First-principles data

Experimentally, TiAu2 (I4/mmm) has a = 3.419 Å.
Q: What does DFT-PBEsol give for TiAu2 (I4/mmm)?
A: The a is 3.413 Å, the lattice parameter c is 8.457 Å, the crystal density is 14.89 g/cm^3, the average nearest-neighbor distance is 2.788 Å and the shortest interatomic contact is 2.788 Å.

Task: estimate the DFT-PBEsol result for Ge7C (P3m1).
Answer: a 3.822 Å and lattice parameter c 12.72 Å

As measured, Zr2CSn (P63/mmc) has a = 3.358, c = 14.57 Å (211 MAX phase).
Q: What does DFT-r2SCAN give for Zr2CSn MAX phase?
A: The a is 3.379 Å and the lattice parameter c is 14.63 Å.

Q: What does DFT-r2SCAN give for Li substituting for Na in Na2PtH6 (Fm-3m) (1 in 8)?
A: The a is 7.186 Å, the mean dopant–neighbour distance over the 12 closest atoms is 2.485 Å and the ΔV/V (per-atom volumes) is -2.467 %.

Task: estimate the DFT-PBEsol result for Te substituting for S (site 4 of 4) in Sb4AsPS4 (Cm) (1 in 12).
Answer: a 10.59 Å, lattice constant b 3.947 Å, lattice parameter c 12.24 Å, mean dopant–neighbour distance over the 3 closest atoms 2.921 Å and ΔV/V (per-atom volumes) 2.430 %

Q: What does DFT-PBE give for substitutional Sb on the Zn site in ZnSnO3 (zinc tin trioxide) (C2/m, no. 12) (1-in-6 replacement)?
A: The a is 12.10 Å, the lattice constant b is 3.272 Å, the lattice parameter c is 8.239 Å, the mean dopant–neighbour distance over the 4 closest atoms is 2.150 Å and the ΔV/V (per-atom volumes) is 3.566 %.

Q: What does DFT-PBE give for substitutional O on the N site (next to 6 Mo) in TaMoCN (P3m1, no. 156) (doped with 25% oxygen)?
A: The a is 2.942 Å, the lattice parameter c is 11.64 Å, the mean dopant–neighbour distance over the 6 closest atoms is 2.320 Å and the ΔV/V (per-atom volumes) is 0.942 %.

As measured, BaSnO3 (Pm-3m) has a = 4.116 Å (cubic perovskite).
Q: What does DFT-PBE give for cubic barium tin oxide?
A: The a is 4.175 Å.

Q: What does DFT-PBE give for substitutional In on the Sn site in Pb2SnSe3 (P-3m1, no. 164) (1-in-4 replacement)?
A: The a is 4.349 Å, the lattice parameter c is 10.69 Å, the mean dopant–neighbour distance over the 6 closest atoms is 3.004 Å and the ΔV/V (per-atom volumes) is -0.559 %.

Q: What does DFT-PBEsol give for B2AlAsSb2 (P3m1, no. 156)?
A: The a is 3.795 Å and the lattice parameter c is 9.467 Å.

Experimentally, TiO (P-62m) has a = 4.994, c = 2.877 Å (single crystal, X-ray diffraction). Experimentally, TiO (NaCl type, Fm-3m) has a density of 4.93 g/cm³ (vacancies on both sublattices).
Q: What does DFT-PBE give for TiO (titanium(II) oxide) (P-62m, no. 189)?
A: The a is 5.023 Å, the lattice parameter c is 2.877 Å, the crystal density is 5.061 g/cm^3, the average nearest-neighbor distance is 2.021 Å and the shortest interatomic contact is 1.976 Å.

Q: What does rev-vdW-DF2 give for PtZnO2 (P4/nmm)?
A: The a is 4.001 Å, the lattice parameter c is 6.184 Å, the crystal density is 9.810 g/cm^3, the average nearest-neighbor distance is 2.061 Å and the average spacing between neighboring layers is 6.184 Å.